Calculated properties

At the r²SCAN level, Ca1 S2 Se2 Sn3 in P4/mmm (-1% (001) biaxial strain) shows a theoretical band gap E$_g$ of 0.00 eV.
According to vdW-DF, KLaZr$_2$O$_6$ (potassium lanthanum zirconium oxide) in P4/mmm has a theoretical band gap E$_g$ of 3.11 eV.
At the PBE+D3(BJ) level, Bi2 S1 Te2 in R$\bar{3}$m (biaxially strained by +3.6% in the (0001) plane, cell otherwise fixed) shows a theoretical band gap E$_g$ of 0.00 eV. Experimentally, unstrained Bi2 S1 Te2 (R-3m) has a band gap of 0.22 eV (polycrystal, from the Seebeck coefficient against temperature).